Calculated properties

1. half-Heusler YNiBi: PBEsol a-axis lattice constant 6.385 Å; vs lab value: a = 6.408 Å (powder XRD)